Simulation summary

Formula  Space group  System  Theory  Remark  Result  expt.
Cu2 S2 Te1 Ti1  P3̄m1  -  DFT-r2SCAN  -  cell volume per atom 19.4 Å³/atom  -
Mn1 N2 Ta1  Cmcm  -  DFT-r2SCAN  -  shear modulus of elasticity 139 GPa; Young's modulus of elasticity 345 GPa  -
La2BiTaO7  Cmcm  -  r²SCAN+rVV10  -  magnetization M 0.00 μB/atom  -
Ge3 Ni2 Zn1  P4̄m2  (100) face, without spin polarization  DFT-r2SCAN  -  surface energy γ 1.17 J m⁻²  -
FeNiP6  Pna21  -  DFT-r2SCAN  -  cell volume per atom 14.0 Å³/atom  -
Ir6 La12 Ru1  R3̄  (101̄1) face  DFT-r2SCAN  -  surface energy γ 0.86 J m⁻²  -
Bi2 O9 Si3  P6₃/m  -  DFT-HSE06  -  ΔEf -2.32 eV per atom  -
Ca2HfZrO6  R3  -  DFT-r2SCAN  -  calculated density 5.46 g cm⁻³; formation energy with respect to competing phases 24 meV per atom; cohesive energy 6.93 eV per atom  -
Cu2NiMn3O8  C2/m  (001) surface  r²SCAN+U  -  energy of adsorption of H₂O at a metal or metalloid ion site -1.18 eV; energy of adsorption of CO at a metal or metalloid ion site -2.24 eV; E_ads(CO) − E_ads(H₂O) on a metal or metalloid ion -1.06 eV  -
ordered In₀.₅Al₀.₅GeSe  R3m  -  r²SCAN+rVV10  -  calculated density 4.80 g cm⁻³; formation energy with respect to competing phases 60 meV per atom; cohesive energy 3.82 eV per atom  -
Ba2PtH4  Pbcm  (011) surface  DFT-r2SCAN  may be polar  surface energy γ 0.54 J m⁻²  -
BePtBr6  C2221  -  DFT-r2SCAN  -  calculated density 4.17 g cm⁻³; formation energy with respect to competing phases 29 meV per atom; cohesive energy 2.80 eV per atom  -
As1 B1 Ge30 Ni28 Pt4  P1  -  DFT-r2SCAN  -  magnetization M 0.00 μB/atom  -
Se2 Tl1 Y1  P6₃/mmc  -  HSE06+D3  -  cell volume per atom 27.5 Å³/atom  -
C2 Tl1 Zr3  P6₃/mmc  -  DFT-r2SCAN  -  calculated density 8.31 g cm⁻³; formation energy with respect to competing phases -15 meV per atom; cohesive energy 6.60 eV per atom; total DOS at the Fermi energy 0.26 per eV per atom  -
Ta5Ni13Pd2  Pmmn  -  DFT-r2SCAN  -  ΔEf -0.33 eV per atom  -
Al1 Be1 O4 Sc1  Pnma  -  DFT-r2SCAN  -  bulk elastic modulus 210 GPa  -
Cr1 Mo1 N2  P6₃/mmc  -  DFT-r2SCAN  -  ΔEf -0.61 eV per atom  -
Ir6ZnGa4Al  P4mm  -  DFT-r2SCAN  -  magnetization M 0.00 μB/atom  -
Co6 Fe4 Mn1 Si1  C2/m  single copper impurity atom  DFT-r2SCAN  -  enthalpy of solution of Cu 0.55 eV; ΔH_sol(Cu) at saturation 0.55 eV; misfit volume of Cu -1.4 Å3; solution enthalpy difference (at saturation minus from the element) 0.00 eV  -
FePt  I41/amd  -  DFT-r2SCAN  -  ΔEf -0.28 eV per atom  FePt (P4/mmm): formation enthalpy -46 kJ/mol, or -0.2384 eV/atom (high-temperature direct synthesis calorimetry)
Sm2RuSi  Amm2  -  DFT-r2SCAN  -  mean formation energy of a set of vacancies 2.13 eV  -
Ga1 Te2 Y3  C2/m  -  DFT-PBEsol  -  magnetization M 0.00 μB/atom  -
C1 N1 Zr6  P3̄1c  neutral vacant N site, in the nitrogen-rich limit  DFT-r2SCAN  -  energy of formation 4.31 eV  -